O3-NaScO₂ / DFT-PBEsol / unit-cell edge length a: 3.151 Å / unit-cell parameter c: 16.23 Å / calculated density: 3.570 g cm⁻³ / average nearest-neighbor distance ⟨dNN⟩: 2.201 Å [experiment: a = 3.166, c = 16.27 Å (diffraction)]
α-B / DFT-PBEsol / unit-cell edge length a: 4.878 Å / unit-cell parameter c: 12.51 Å / calculated density: 2.507 g cm⁻³ / average nearest-neighbor distance ⟨dNN⟩: 1.721 Å / shortest center-to-vertex distance in the B coordination polyhedron: 1.667 Å / maximum distance from B to its first-shell neighbors: 1.990 Å [experiment: a = 4.91, c = 12.57 Å (α-rhombohedral); B (phase not stated): density 2.3 g/cm³ (293 K)]
rhombohedral BaTiO3 (R3m) / DFT-PBEsol / unit-cell edge length a: 5.635 Å / unit-cell parameter c: 6.923 Å / calculated density: 6.102 g cm⁻³ / average nearest-neighbor distance ⟨dNN⟩: 2.063 Å [experiment: a = 5.656, c = 6.953 Å (diffraction); BaTiO3 (P4mm): density 6.02 g/cm³ (300 K)]
rock-salt NaBr (Fm-3m, #225) / DFT-r2SCAN / unit-cell edge length a: 5.932 Å / calculated density: 3.274 g cm⁻³ / average nearest-neighbor distance ⟨dNN⟩: 2.966 Å / shortest center-to-vertex distance in the Br coordination polyhedron: 2.966 Å / maximum distance from Br to its first-shell neighbors: 2.966 Å [experiment: a = 5.973 Å (rock salt), density 3.203 g/cm³ (cubic, 298 K)]
AlB2-type NbB₂ (P6/mmm, #191) / DFT-PBEsol / unit-cell edge length a: 3.094 Å / unit-cell parameter c: 3.292 Å / calculated density: 6.967 g cm⁻³ / average nearest-neighbor distance ⟨dNN⟩: 2.001 Å [experiment: a = 3.089, c = 3.3 Å (ε, AlB2 type), density 7 g/cm³ (ε, hexagonal, theoretical density from lattice)]
Ni₂Ga₃ (P-3m1, #164) / DFT-PBEsol / unit-cell edge length a: 4.004 Å / unit-cell parameter c: 4.862 Å / calculated density: 8.035 g cm⁻³ / average nearest-neighbor distance ⟨dNN⟩: 2.417 Å / shortest center-to-vertex distance in the Ga coordination polyhedron: 2.412 Å / maximum distance from Ga to its first-shell neighbors: 2.898 Å [experiment: a = 4.054, c = 4.882 Å (β', trigonal or hexagonal)]
wurtzite AlN (P63mc), at 8 GPa / DFT-PBEsol / unit-cell edge length a: 3.077 Å / unit-cell parameter c: 4.912 Å / calculated density: 3.379 g cm⁻³ / average nearest-neighbor distance ⟨dNN⟩: 1.868 Å / shortest center-to-vertex distance in the N coordination polyhedron: 1.868 Å / maximum distance from N to its first-shell neighbors: 1.880 Å [experiment: AlN (2H, P63mc) at ambient pressure: density 3.26 g/cm³; AlN (wurtzite, P63mc) at ambient pressure: a = 3.112 Å (300 K)]
InAlP₂ (P3m1, #156), (0001) in-plane biaxial strain of -1.5% / DFT-PBEsol / unit-cell edge length a: 3.937 Å / unit-cell parameter c: 6.635 Å / calculated density: 3.799 g cm⁻³ / average nearest-neighbor distance ⟨dNN⟩: 2.397 Å / shortest center-to-vertex distance in the Al coordination polyhedron: 2.358 Å / maximum distance from Al to its first-shell neighbors: 2.392 Å
BeZn₂S₂Se (P3m1, #156), (0001) in-plane biaxial strain of +3% / DFT-PBEsol / unit-cell edge length a: 3.848 Å / unit-cell parameter c: 9.056 Å / calculated density: 4.043 g cm⁻³ / average nearest-neighbor distance ⟨dNN⟩: 2.251 Å / shortest center-to-vertex distance in the Zn coordination polyhedron: 2.312 Å / maximum distance from Zn to its first-shell neighbors: 2.428 Å
c-BP, -1% strain applied along the [111] axis / DFT-PBEsol / unit-cell edge length a: 4.511 Å / calculated density: 3.025 g cm⁻³ / average nearest-neighbor distance ⟨dNN⟩: 1.944 Å / shortest center-to-vertex distance in the B coordination polyhedron: 1.944 Å / maximum distance from B to its first-shell neighbors: 1.956 Å / mean strain normal to the load axis: 0.100 % [experiment: unstrained BP (F-43m): a = 4.538 Å; unstrained BP (cubic, F-43m): density 2.97 g/cm³ (theoretical density)]
InGa₂N₃ (I-4m2, #119) / DFT-PBEsol / unit-cell edge length a: 3.284 Å / unit-cell parameter c: 14.08 Å / calculated density: 6.478 g cm⁻³ / average nearest-neighbor distance ⟨dNN⟩: 1.991 Å
villiaumite (NaF) / DFT-PBEsol / unit-cell edge length a: 4.628 Å / calculated density: 2.813 g cm⁻³ / average nearest-neighbor distance ⟨dNN⟩: 2.314 Å / average bond length from F to its 6 closest atoms: 2.314 Å [experiment: a = 4.62 Å (cubic), density 2.802 g/cm³ (NaCl structure)]
C54 TiSi₂ (Fddd, #70), -1.5% strain applied along the [010] axis / DFT-PBEsol / unit-cell edge length a: 4.764 Å / b: 8.055 Å / unit-cell parameter c: 8.513 Å / calculated density: 4.231 g cm⁻³ / average nearest-neighbor distance ⟨dNN⟩: 2.523 Å / shortest center-to-vertex distance in the Si coordination polyhedron: 2.516 Å [experiment: TiSi2 (Fddd): a = 4.8, b = 8.268, c = 8.552 Å (diffraction, on the paper's own axes); unstrained TiSi2 (Fddd): density 4.1 g/cm³]
K₂Sb₂Al₂O₇ (P-3m1, #164) / DFT-PBEsol / unit-cell edge length a: 5.656 Å / unit-cell parameter c: 8.070 Å / calculated density: 3.622 g cm⁻³ / average nearest-neighbor distance ⟨dNN⟩: 1.962 Å [experiment: a = 5.633, c = 8.045 Å (293 K, diffraction)]
ZnTe (F-43m) / DFT-PBEsol / unit-cell edge length a: 6.069 Å / calculated density: 5.736 g cm⁻³ / average nearest-neighbor distance ⟨dNN⟩: 2.628 Å / shortest center-to-vertex distance in the Zn coordination polyhedron: 2.628 Å / maximum distance from Zn to its first-shell neighbors: 2.628 Å [experiment: a = 6.09 Å (zincblende, 300 K), density 5.636 g/cm³ (300 K)]
cubic perovskite CsCdBr₃ (Pm-3m, #221) / DFT-PBEsol / unit-cell edge length a: 5.488 Å / calculated density: 4.873 g cm⁻³ / average nearest-neighbor distance ⟨dNN⟩: 2.971 Å [experiment: a = 5.33 Å (diffraction); CsCdBr3 (hexagonal, P63/mmc): density 4.77 g/cm³]
LiBSiO4 (I-4), at 15 GPa / DFT-PBEsol / unit-cell edge length a: 4.220 Å / unit-cell parameter c: 6.614 Å / calculated density: 3.098 g cm⁻³ / average nearest-neighbor distance ⟨dNN⟩: 1.538 Å / shortest center-to-vertex distance in the B coordination polyhedron: 1.454 Å / maximum distance from B to its first-shell neighbors: 1.454 Å [experiment: LiBSiO4 (I-4) at ambient pressure: a = 4.399, c = 6.837 Å]
Cd₂STe (P-4m2, #115) / DFT-PBEsol / unit-cell edge length a: 4.370 Å / unit-cell parameter c: 6.140 Å / calculated density: 5.446 g cm⁻³ / average nearest-neighbor distance ⟨dNN⟩: 2.621 Å / shortest center-to-vertex distance in the S coordination polyhedron: 2.568 Å / maximum distance from S to its first-shell neighbors: 2.568 Å
MAX-phase Ti₂CGe / DFT-PBEsol / unit-cell edge length a: 3.053 Å / unit-cell parameter c: 12.88 Å / calculated density: 5.759 g cm⁻³ / average nearest-neighbor distance ⟨dNN⟩: 2.258 Å / shortest center-to-vertex distance in the C coordination polyhedron: 2.104 Å / maximum distance from C to its first-shell neighbors: 2.104 Å [experiment: a = 3.078, c = 12.934 Å (298 K), density 5.68 g/cm³ (theoretical density from lattice parameters)]
SrGaSiH (P3m1, #156), (0001) in-plane biaxial strain of +2.4% / DFT-PBEsol / unit-cell edge length a: 4.249 Å / unit-cell parameter c: 4.741 Å / calculated density: 4.176 g cm⁻³ / strain perpendicular to the (0001) plane: -2.038 % [experiment: unstrained SrGaSiH (P3m1): a = 4.188, c = 5.003 Å (diffraction)]
hcp Re (P6₃/mmc, #194) / DFT-PBEsol / unit-cell edge length a: 2.751 Å / unit-cell parameter c: 4.442 Å / calculated density: 21.24 g cm⁻³ / average nearest-neighbor distance ⟨dNN⟩: 2.730 Å [experiment: a = 2.758, c = 4.454 Å (hexagonal close-packed), density 21 g/cm³ (hex)]
TlSe-type TlInSe₂ / DFT-r2SCAN / unit-cell edge length a: 8.177 Å / unit-cell parameter c: 6.905 Å / calculated density: 6.865 g cm⁻³ / average nearest-neighbor distance ⟨dNN⟩: 2.831 Å [experiment: a = 8.064, c = 6.833 Å (diffraction), density 7.18 g/cm³ (tetragonal, single crystal, 293 K)]
ScAlN₂ (P3m1, #156), (0001) in-plane biaxial strain of +0.8% / DFT-PBEsol / unit-cell edge length a: 3.352 Å / unit-cell parameter c: 5.035 Å / calculated density: 3.387 g cm⁻³ / average nearest-neighbor distance ⟨dNN⟩: 1.943 Å / shortest center-to-vertex distance in the N coordination polyhedron: 1.885 Å / maximum distance from N to its first-shell neighbors: 2.147 Å
vacancy-ordered double perovskite Rb₂SnCl₆, under 1 GPa / DFT-r2SCAN / unit-cell edge length a: 9.969 Å / calculated density: 3.368 g cm⁻³ / average nearest-neighbor distance ⟨dNN⟩: 2.681 Å / shortest center-to-vertex distance in the Rb coordination polyhedron: 3.525 Å / maximum distance from Rb to its first-shell neighbors: 3.525 Å / relative volume variation: -5.408 % [experiment: Rb2SnCl6 (K2PtCl6 type (J11), Fm-3m) at ambient pressure: a = 10.12 Å]